Calculated properties

Q: What does r2SCAN+D3(BJ) give for ZnNaKSe$_{2}$ (001) (No. 15) (10.8 Å film)?
A: The ionization energy is 4.77 eV.

Q: What does r2SCAN meta-GGA give for the neutral Sn self-interstitial in SnCa$_{2}$Se$_{4}$ (No. 65) (28-atom cell)?
A: The largest shift of a host atom is 0.148 Å.

Q: What does SOGGA give for Sr incorporated on the La sublattice in Bi$_{4}$La$_{3}$Ca (No. 221) (1 in 12)?
A: The density of states within about 0.4 eV of the Fermi level is 0.815 states/eV per atom.

Q: What does r2SCAN+D4 give for barium orthosilicate (010) (No. 11) (5.7 Å film)?
A: The electron affinity is 0.75 eV.

Q: What does HISS give for the (110) surface of Fe2AlSi (P4/mmm) (3.9 Å film)?
A: The net moment is 1.30 μB/atom.

Q: What does r2SCAN meta-GGA give for a neutral Ag vacancy in BeAgVO4 (I-4) (35-atom cell)?
A: The computed widest gap near the Fermi level is 2.591 eV and the computed gap between filled and empty levels is 0.000 eV.

Task: estimate the DFT (PBEsol) result for zinc oxide (010) (No. 61) (9.6 Å film).
Answer: ionization energy 6.03 eV
In experiments on ZnO (P63mc), the ionisation energy is 8 eV (approximate).

Q: What does BEEF-vdW give for TaTi4C5 (I4/m)?
A: The density of states within about 0.4 eV of the Fermi level is 0.225 states/eV per atom.

Q: What does r2SCAN meta-GGA give for Al$_{2}$RhW (No. 65)?
A: The density of states within about 0.4 eV of the Fermi level is 0.470 states/eV per atom, the shear modulus (Hill average) is 79.51 GPa, the Young's modulus (Hill average) is 211.3 GPa, the Poisson's ratio (Hill average) is 0.329, the longitudinal speed of sound in a polycrystal is 5.617 km/s and the transverse speed of sound in a polycrystal is 2.835 km/s.

Task: estimate the r2SCAN meta-GGA result for neutral antisite Ge on the Al sublattice in AlAgBaGe$_{2}$ (No. 119) (25-atom cell).
Answer: density of states within about 0.4 eV of the Fermi level 0.322 states/eV per atom

Q: What does r2SCAN+SOC give for ZrLiSe$_{2}$ (11$\bar{2}$0) (No. 164) (11.0 Å film)?
A: The density of states within about 0.2 eV of the Fermi level is 0.375 states/eV per atom.

Task: estimate the HISS result for Al$_{3}$CuY$_{2}$ (11$\bar{2}$0) (No. 156) (6.6 Å film).
Answer: work function 3.94 eV

Task: estimate the r2SCAN meta-GGA result for IrPTe (100) (No. 31) (9.6 Å film).
Answer: mean distance to the nearest neighbour 2.372 Å, distance between the film's outermost nuclei 8.273 Å and shortest distance between two atoms 2.245 Å

Task: estimate the HSE06 hybrid DFT result for HgCd$_{2}$MgTe$_{4}$ (No. 156).
Answer: volume 35.0 Å³/atom

Q: What does SOGGA give for the (11-20) surface of SnGe4S2Te3 (R3m) (4.1 Å film)?
A: The ionization energy is 4.79 eV.

Task: estimate the r2SCAN meta-GGA result for BiZrSc (001) (No. 129) (7.9 Å film).
Answer: mean distance to the nearest neighbour 3.034 Å, distance between the film's outermost nuclei 4.774 Å and shortest distance between two atoms 3.034 Å

Q: What does DFT (PBEsol) give for Au incorporated on the Pt sublattice in In$_{3}$PtY$_{4}$ (No. 123) (1 in 4)?
A: The density of states within about 0.4 eV of the Fermi level is 0.627 states/eV per atom.

Task: estimate the r2SCAN meta-GGA result for Mn incorporated on the Al sublattice in 2H delafossite cuprous aluminate (1 in 8).
Answer: lattice constant a 2.867 Å, lattice constant c 11.31 Å, mean distance from the doped site to its 6 nearest neighbours 1.990 Å and change in volume per atom 1.682 %

Q: What does r2SCAN meta-GGA give for Cu substituting for Pb in beta-PbO2 (P42/mnm) (1 in 8)?
A: The substitution energy is 3.53 eV.

Q: What does HSE06 hybrid DFT give for the neutral Cd vacancy in CdBeSSe (No. 156) (36-atom cell)?
A: The computed gap between filled and empty levels is 0.000 eV.

Q: What does HSE06 hybrid DFT give for the neutral Pd vacancy in Pd$_{2}$Mg$_{4}$Sr (No. 136) (28-atom cell, from the pure elements) (remark: doubtful: it includes the strain energy of another functional's geometry)?
A: The defect formation energy is 2.12 eV.

Task: estimate the B3LYP result for Bi incorporated on the Hg sublattice (next to 1 S and 3 Se) in Hg$_{2}$Cd$_{4}$S$_{5}$Se (No. 156) (1 in 6) (remark: doubtful: a hybrid seldom loses a moment, so this one has probably kept a false state from its start).
Answer: computed widest gap near the Fermi level 1.328 eV, computed gap between filled and empty levels 0.000 eV, net spin moment of the cell 0.006 μB and largest spin moment on one atom 0.002 μB

Task: estimate the DFT (PBEsol) result for CaMn4Ge6 (I-42m).
Answer: net moment 0.54 μB/atom

Q: What does HSE06 hybrid DFT give for Li$_{2}$H$_{2}$Zn$_{2}$C$_{2}$SeO$_{7}$ (No. 8) (close pair)?
A: The lattice constant a is 11.17 Å, the lattice constant b is 6.719 Å, the lattice constant c is 11.50 Å and the shortest distance between the two Se atoms is 3.154 Å.

Task: estimate the HSE06 hybrid DFT result for B-vanadium(V) oxide (No. 15).
Answer: lattice constant a 11.76 Å, lattice constant b 4.644 Å, lattice constant c 5.391 Å and β of the conventional cell 103.7 °
Experimentally, it has a = 11.972, b = 4.702, c = 5.325 Å (powder, X-ray diffraction, on the paper's own axes).

Q: What does HSE03+SOC give for MoW$_{2}$Ta (No. 225)?
A: The computed band gap is 0.00 eV.

Q: What does PET-OMat-S (machine-learned potential) give for ScInMnSe3 (Cmcm) (remark: not the ground state)?
A: The shear modulus (Hill average) is 11.11 GPa, the Young's modulus (Hill average) is 29.33 GPa, the Poisson's ratio (Hill average) is 0.320, the longitudinal speed of sound in a polycrystal is 2.922 km/s, the transverse speed of sound in a polycrystal is 1.502 km/s and the elastic Debye temperature is 170.4 K.

Q: What does PET-OMAD-S (machine-learned potential) give for a neutral Cu vacancy (site 2 of 5) in SrZrCu10 (Pmmm) (24-atom cell, from the pure elements)?
A: The defect formation energy is 1.02 eV.

Q: What does r2SCAN meta-GGA give for the (110) surface of WIr3Co2 (C2/m) (7.6 Å film)?
A: The mean distance to the nearest neighbour is 2.516 Å, the distance between the film's outermost nuclei is 6.592 Å and the shortest distance between two atoms is 2.414 Å.

Task: estimate the r2SCAN meta-GGA result for Ca substituting for Mg (next to 4 Mg and 12 Ni) in Mg3YNi8 (R3m) (1 in 12).
Answer: density of states within about 0.4 eV of the Fermi level 0.879 states/eV per atom

Q: What does rVV10 give for the neutral In vacancy (next to 1 Ga, 7 In and 5 Mg) in GaIn$_{8}$Mg$_{6}$ (No. 148) (30-atom cell, from the pure elements) (remark: doubtful: it includes the strain energy of another functional's geometry)?
A: The defect formation energy is 0.03 eV.

Task: estimate the HSE06 hybrid DFT result for Ir$_{3}$Ti (10$\bar{1}$1) (No. 194) (9.6 Å film).
Answer: work function 4.61 eV